Measurements on In2Ge2O7 (C2/m) find a band gap of 4.43 eV. HSE06@PBE predicts that thortveitite-type In2Ge2O7 (C2/m) has a calculated band gap of 3.49 eV.
HSEsol gives HfO8Si2Zr (P-4m2) a calculated band gap of 5.02 eV.
PBE0@PBE gives S3SeW2 (P3m1) a calculated band gap of 1.92 eV.
rev-vdW-DF2 predicts that B2 MgSc (using the MgLu cell parameters) has a calculated band gap of 0.00 eV.
r2SCAN0 gives Cl6Cs2LaLi (P4/mmm) a calculated band gap of 5.93 eV.
DFT-r2SCAN predicts that In8P7As (Cm) (-2% biaxial strain in the (010) plane) has a calculated band gap of 0.94 eV.
HSE06@PBE predicts that Al2GaInO6 (R3) (-3.6% biaxial strain parallel to (10-10)) has a calculated band gap of 5.21 eV.
PBE0 gives Nb2O8Sr3 (R-3m) a calculated band gap of 6.61 eV.
HSE06@PBE predicts that H2O3Te (P1) has a calculated band gap of 4.80 eV.
DFT-PBE gives GePb3S2Te2 (P4/mmm) (remark: doubtful: the gap is so narrow that the bands may be crossed or inverted) a calculated band gap of 0.04 eV.
vdW-DF-cx gives GeO4Si (C2) (-3.6% biaxial strain in (001), no Poisson relaxation) a calculated band gap of 4.19 eV.
PBE0@PBE gives BaO6SrZr2 (P4/mmm) (strained +6.75% in shear between [100] and [001]) a calculated band gap of 5.53 eV.
In the lab, Ba2O6ScTa (Fm-3m) shows a band gap of 4.66 eV (powder, diffuse reflectance). HSE06+D3(BJ)-ATM predicts that Ba2O6ScTa (P4/mmm) has a calculated band gap of 2.40 eV.
DFT-HSE06 predicts that Cd2SSe (P3m1) (on the lattice of Hg2SSe) has a calculated band gap of 1.69 eV.
DFT-PBE gives Cd6S3Se2Te (P3m1) a calculated band gap of 0.00 eV.
DFT-PBE gives MoS2Se2Ta (P3m1) (-1.5% biaxial strain parallel to (0001)) a calculated band gap of 0.00 eV.
DFT-r2SCAN predicts that TaMoRu2Co2 (Imm2) has a calculated band gap of 0.00 eV.
DFT-PBE predicts that Cu3Ni3Sn2 (R-3m) (P = 10 GPa) has a calculated band gap of 0.00 eV.
DFT-r2SCAN gives STe5Zn6 (P31m) a calculated band gap of 1.60 eV.
DFT (LDA) gives MgCdTe2 (I-42d) a calculated band gap of 1.62 eV.
In the lab, HfO4Si (amorphous) shows a band gap of 6.0 eV. DFT-PBE gives HfO4Si (P2) a calculated band gap of 4.83 eV.
HSE06@PBE gives Li2MoO6Sn (R3) a calculated band gap of 3.80 eV.
revPBE gives HgGaSeTe (C2) a calculated band gap of 1.05 eV.
DFT-PBEsol gives ThAu2Al2 (P4/nmm) (+1.5% biaxial strain in the (110) plane, other dimensions held) a calculated band gap of 0.00 eV.